Computed values

## SnO (space group Pmn21), +1% uniaxial strain along [001]
revPBE+D3(BJ) results
remark: doubtful: it relaxed to a cell whose proportions differ from the given one's by over 8%
volume: 18 Å³ per atom
measured: unstrained SnO (P4/nmm): volume = 17.48 Å³/atom (diffraction)